First-principles data

compound; space group; system; method; remark; result; expt.
Ga4TeSe2S; P3m1; -; DFT-PBE; -; calculated minimum vertical band gap 0.357 eV; -
Ag₂PbSnSe₄; I4̄; +3.38% shear, axes [110] and [001]; PBE+D3(BJ); -; "strain-induced change in total energy -2.572 meV atom⁻¹; stress in shear -0.357 GPa"; -
HfWCSi; R3m; -1% uniaxial strain along [1-100]; WC; -; calculated band gap E_g 0.0 eV; -
WMoS4; -; sheet, +1% biaxial strain in its plane; GLLB-SC; -; calculated minimum vertical band gap 2.090 eV; -
WMoCo₆; P6̄m2; -; DFT-PBE; doubtful: it includes the strain energy of another functional's geometry; formation energy per atom 0.0 eV atom⁻¹; -
Sr₂ZrNbO₆; I4/m; -; DFT (LDA); -; calculated band gap E_g 0.0 eV; -
Hg₂AsI; R3m; -; PBEsol+D3; -; calculated band gap E_g 0.0 eV; -
BaCaZr₂O₆; Fm3̄m; -; DFT-PBE; -; harmonic average of the effective mass of holes over crystal directions 1.282 m0; -
KInSe₂; I4̄2d; under biaxial strain of +2% in the (001) plane; DFT-PBE; -; volume 35 A^3/atom; unstrained KInSe2 (C2/c): volume 31.17 Å³/atom (diffraction)
RuAl₂; I4/mmm; uniaxial strain ∥ [100]: +1%; SevenNet-0 (machine-learned potential); -; "strain-induced change in total energy 0.417 meV atom⁻¹; stress along the uniaxial loading direction (positive for tension) 0.946 GPa"; -
Li₂RhGa; F4̄3m; under biaxial strain of +3% in the (001) plane; SCAN; -; "density of states N(E) averaged over approximately E_F ± 0.2 eV 0.314 states/eV per atom; average band velocity magnitude at E_F 7.927 10⁵ m/s"; -
YP; Fm-3m; -; PW91; -; density of states N(E) averaged over approximately E_F ± 0.2 eV 0.109 states/eV per atom; -
GeSiO₄; C2; at a pressure of 12 GPa; DFT-PBEsol; -; calculated band gap E_g 4.2 eV; -
LiSbO3; R-3; -4.5% biaxial strain in the (11-20) plane, other dimensions held; DFT-PBE; doubtful; harmonic average of the effective mass of holes over crystal directions 2.656 m0; -
Ti₂V₂Ru₃Co₅; P6₃/mmc; -; DFT-PBE; -; magnetization M 0.5 μ_B/atom; -
MgZnF₄; Cmmm; under biaxial strain of -1.5% in the (001) plane; HSE06@PBE; -; calculated band gap E_g 7.7 eV; -
TaGe; P6₃/mmc; -; DFT-PBE; -; "volumetric mass density 9.480 g/cm3; mean nearest-neighbor separation 2.558 angstrom; length of lattice vector a 4.478 angstrom; lattice parameter c 5.116 angstrom; ⟨d⟩ from the Ta site to its 4 NNs 2.572 angstrom"; -
ZrCl₄; P2/c; -; PBE+D3(BJ); -; "length of lattice vector a 6.333 angstrom; b lattice parameter 7.416 angstrom; lattice parameter c 6.212 angstrom; volumetric mass density 2.800 g/cm3; mean nearest-neighbor separation 2.395 angstrom; angle β between the conventional lattice vectors a and c 108.7 degrees"; a = 6.361, b = 7.407, c = 6.256 Å (X-ray diffraction, on the paper's own axes), density 2.8 g/cm³ (298 K)
Ba₂ZrHfO₆; P4/mmm; -; DFT-HSE06; -; calculated band gap E_g 4.8 eV; -
RhHgPb4; I422; -0.75% uniaxial strain along [100]; DFT-PBE; -; "density of states N(E) averaged over approximately E_F ± 0.2 eV 0.592 states/eV per atom; strain-induced change in total energy 0.191 meV atom⁻¹; stress along the uniaxial loading direction (positive for tension) -0.301 GPa"; -
Ba₃Sn₂; P4₃2₁2; -; DFT (LDA); -; volume 37 A^3/atom; -
HfWC₂; Pmm2; -; DFT-r2SCAN; -; volume 12 A^3/atom; -
Ta₂O₅; Pmmn; under biaxial strain of +0.75% in the (001) plane; DFT-PBEsol; -; volume 14 A^3/atom; unstrained Ta2O5 (Pmmm): volume 12.73 Å³/atom (diffraction)
LaYTi₂O₆; P4/mmm; -; MACE-MPA-0 (machine-learned potential); -; lowest ω_opt(Γ) (< 0 if imaginary) -125.9 cm-1; -
MoSSe; P6₃mc; -; GFN1-xTB (tight binding); doubtful: it relaxed to a cell whose proportions differ from the given one's by over 8%; relative energy E_rel (reference: P3m1 ordering) 1.129 meV atom⁻¹; -
ScGe₂InTe₅; P3m1; at a pressure of 2 GPa; rSCAN; -; density of states N(E) averaged over approximately E_F ± 0.2 eV 0.377 states/eV per atom; -
TaNbC₂; P3m1; fixed TaNbN₂ cell; vdW-DF-C09; -; calculated band gap E_g 0.0 eV; -
Na₂VWO₆; Pnn2; -; PBE+U; -; formation energy per atom -2.3 eV atom⁻¹; -
MnFe₂Ni₃; Pmmm; under biaxial strain of +1.5% in the (100) plane; PET-OMat-S (machine-learned potential); -; "strain-induced change in total energy 5.283 meV atom⁻¹; ⟨σ_∥⟩ (tension positive) 4.810 GPa"; -
Cu₄Sc₃GaO₈; P3̄m1; -; DFT-PBEsol; -; formation energy per atom -2.1 eV atom⁻¹; -
wurtzite BP; P6₃mc; uniaxial strain ∥ [112̄0]: +1.5%; MACE-MPA-0 (machine-learned potential); -; lowest ω_opt(Γ) (< 0 if imaginary) 193.1 cm-1; -
SiGa; I-4m2; -; DFT-PBE; -; volume 17 A^3/atom; -